C14H18Br4GeN2 (C2/m): theory against experiment

Volume. Measurements give 11.66 Å³/atom (173 K, diffraction). Calculations give 11.15 Å³/atom with r2SCAN+rVV10.